Calculated properties

| Formula | Space group | Case | Method | Remark | Result | experimental value |
|---|---|---|---|---|---|---|
| Li₅In₂SbTe₂Se₂S₄ | P2, No. 3 | - | r2SCAN+rVV10 | - | calculated VBM–CBM gap 1.05 eV | - |
| NaTcO₃ | P2₁/m, No. 11 | - | r2SCAN meta-GGA | - | maximum on-site magnetic moment 0.38 μ_B; magnetization 0.00 T; Fermi-level spin polarization magnitude 0.00 %; ferromagnetic stabilization energy relative to the lowest competing magnetic order -11 meV per magnetic atom | - |
| RbTaN₂ | Pna2₁, No. 33 | - | r2SCAN meta-GGA | - | calculated density 6.18 g/cm^3; energy relative to competing phases -234 meV/atom; cohesion energy 5.68 eV/atom | - |
| C-type lutetium pyrosilicate | - | - | HSE06 hybrid DFT | - | calculated smallest direct band-gap energy Eg,dir 6.52 eV | optical gap 7.15 eV (10 K, exciton peak in synchrotron VUV luminescence excitation) |
| BaGd₄Si₃O₁₃ | P6₃, No. 173 | - | r2SCAN meta-GGA | - | calculated density 6.34 g/cm^3; energy relative to competing phases 4 meV/atom; cohesion energy 6.78 eV/atom | - |
| Sr6La6RhPd24Zn8 | Pm-3m | - | r2SCAN meta-GGA | - | formation energy from the elements -0.74 eV/atom | - |
| double perovskite Sr₂MgTeO₆ | I4/m, No. 87 | vacant O site | the study of a defect (r2SCAN, against HSE06's band edges) | - | defect formation enthalpy at mid-gap EF under the growth conditions most favourable to the defect 1.49 eV | - |
| CuAlSi₂P₄ | I-4, No. 82 | - | r2SCAN+rVV10 | - | average volume per atom 18.4 Å3/atom | - |
| NaBa2CoN3 | P21/m | - | r2SCAN meta-GGA | - | modulus of rigidity (G) 13 GPa; modulus of elasticity 35 GPa | - |
| LaInN₂ | R-3m, No. 166 | - | HSE06 hybrid DFT | - | calculated VBM–CBM gap 1.95 eV | - |
| Ir₇As₅Te₃Se₈ | R3, No. 146 | - | r2SCAN+rVV10 | - | modulus of rigidity (G) 88 GPa; modulus of elasticity 217 GPa | - |
| Sr₂CuTeF₃ | P4/nmm, No. 129 | - | HSE06 hybrid DFT | - | calculated smallest direct band-gap energy Eg,dir 2.76 eV | - |
| Mo₂In₂C | P6₃/mmc, No. 194 | - | r2SCAN meta-GGA | - | net magnetic moment μ 0.00 μB per atom | - |
| (0 1 0)-oriented Sc₁₅VRu₈OsPt₇ surface | Cm, No. 8 | - | r2SCAN meta-GGA | - | surface energy γ 1.96 J/m² | - |
| CsBa₁₁Th₄Au₂₄Zn₈ | P6/mmm, No. 191 | - | r2SCAN meta-GGA | - | calculated density 9.98 g/cm^3; energy relative to competing phases 21 meV/atom; cohesion energy 3.61 eV/atom; density of states at the Fermi level 0.61 per eV per atom | - |
| BeSnAsP | Cc, No. 9 | - | r2SCAN meta-GGA | - | formation energy from the elements -0.27 eV/atom | - |
| beta-mercury sulfide | F-43m, No. 216 | - | HSE06 hybrid DFT | - | calculated smallest direct band-gap energy Eg,dir 0.39 eV | HgS (F-43m): optical gap 0.54 eV (film, absorption edge from transmission and reflection) |
| CaZnSi₂O₆ clinopyroxene | - | - | r2SCAN meta-GGA | - | average volume per atom 11.1 Å3/atom | volume 11.18 Å³/atom (diffraction) |
| columbite-type nickel niobate | - | neutral vacant O site, O-rich conditions | r2SCAN+U | - | E_form 5.92 eV | - |
| RaAcS₂ | Fd-3m, No. 227 | - | r2SCAN meta-GGA | - | bulk modulus 58 GPa | - |
| Co3ZnSn2 | P6/mmm | - | r2SCAN meta-GGA | - | average volume per atom 16.5 Å3/atom | - |
| Li2AgI3 | C2/m | - | r2SCAN+rVV10 | - | bulk modulus 28 GPa | - |
| LaGaTe2 | P21/m | - | r2SCAN meta-GGA | - | modulus of rigidity (G) 31 GPa; modulus of elasticity 76 GPa | - |
| Mo₄NiPt₃ | Pmmn, No. 59 | - | r2SCAN meta-GGA | the magnetic order is undecided | maximum on-site magnetic moment 0.22 μ_B; magnetization 0.00 T; Fermi-level spin polarization magnitude 0.00 %; ferromagnetic stabilization energy relative to the lowest competing magnetic order -1 meV per magnetic atom | - |